Calculated properties

KBaSeI (P4/mmm) | LDA (remark: doubtful) | mean electron mass 0.41 electron masses
RhCuAl3 (I4mm) | optB88-vdW | density of states within about 0.2 eV of the Fermi level 0.336 states/eV per atom
Ag3CuCl4 (I-42m), +2.4% biaxial strain in the (100) plane | r²SCAN | volume 25 Å³ per atom
HgIn2PbCl4 (C2/m) | GGA-PBEsol (remark: without LO-TO splitting) | top optical phonon 198 cm⁻¹
Hf2V2C3N (Pmmm) | PET-OMAD-S (machine-learned potential) | shear modulus (Hill average) 175.8 GPa | Young's modulus (Hill average) 430.9 GPa | Poisson's ratio (Hill average) 0.226 | longitudinal speed of sound in a polycrystal 7.038 km/s | transverse speed of sound in a polycrystal 4.189 km/s | elastic Debye temperature 629.6 K
MgCd3Te2S2 (Fmm2) | GW (G₀W₀@PBEsol) | calculated band gap 1.7 eV
NbW2Mo (F-43m) | LDA (remark: without LO-TO splitting) | top optical phonon 254 cm⁻¹
PbSi5C6 (Pmm2) | LDA (remark: doubtful) | mean electron mass 0.30 electron masses
La2H2Te2SeS (Pm) | WC (remark: doubtful) | hole mass (harmonic mean over directions) 0.888 m_e
MgCd5S2Te4 (P3m1), pressurized to 1.5 GPa | r²SCAN (remark: without LO-TO splitting) | top optical phonon 377 cm⁻¹
Sc2CuIn (P4/mmm), in the Sc2AuIn lattice | HSE | density of states within about 0.2 eV of the Fermi level 0.487 states/eV per atom | mean Fermi velocity 4.902 10⁵ m/s
AgVF6 (C2/m), uniaxial strain ∥ [010]: +1% | GGA-PBEsol | lattice constant a 9.506 Å | lattice constant b 5.913 Å | lattice constant c 5.492 Å | density 3.565 g/cm³ | mean distance to the nearest neighbour 1.862 Å | shortest distance from F to its first shell of neighbours 1.790 Å
Cs2KRbAgAuP2 (P1) | GGA-PBEsol | longitudinal speed of sound in a polycrystal 2.583 km/s | transverse speed of sound in a polycrystal 1.343 km/s | elastic Debye temperature 142.5 K
Mg2Cd2HgSeTe4 (Cm) | vdW-DF-cx | energy of formation -0.5 eV per atom
Pt4Al3Ge (Pm) | GGA-PBEsol | density 12.32 g/cm³ | mean distance to the nearest neighbour 2.510 Å | lattice constant a 5.533 Å | lattice constant b 3.771 Å | lattice constant c 6.033 Å | β of the conventional cell 90.28 °
Mg3Zn4S5Se2 (R3m), +1.2% shear strain between [0001] and [11-20] | r²SCAN | energy relative to the unstrained cell 0.191 meV/atom | shear stress 0.234 GPa
Cr3N2 (R-3m), -2.4% uniaxial strain along [1-100], other dimensions held | GGA-PBEsol (remark: without LO-TO splitting) | top optical phonon 673 cm⁻¹
Ta2Nb3VN6 (P-6m2) | LAK | density of states within about 0.4 eV of the Fermi level 0.254 states/eV per atom
Cd2Ga2S5 (P-3m1), in the Mg2Ga2S5 lattice | DD-r2SCANH | calculated smallest direct gap 2.162 eV
3R-MoS2 (R3m), -1.6% biaxial strain in the (0001) plane | non-SCC DFTB+LJ (tight binding) | calculated smallest direct gap 2.364 eV
NaZnCl3 (R-3) | LDA | shear modulus (Hill average) 12.97 GPa | Young's modulus (Hill average) 35.21 GPa | elastic constant C11 65.84 GPa | elastic constant C12 37.09 GPa | elastic constant C13 29.80 GPa
zinc-blende MgS | RPA@r2SCAN (remark: doubtful: it includes the strain energy of another functional's geometry) | energy of formation -1.8 eV per atom [observed: MgS (Fm-3m): formation enthalpy -334 kJ/mol (293 K)]
YGe3 (Pm-3m) | TM | volume 19 Å³ per atom
K2NiF4-type Ba2SnO4 | GGA-PBEsol | volume 16 Å³ per atom [observed: volume 16.17 Å³/atom (diffraction)]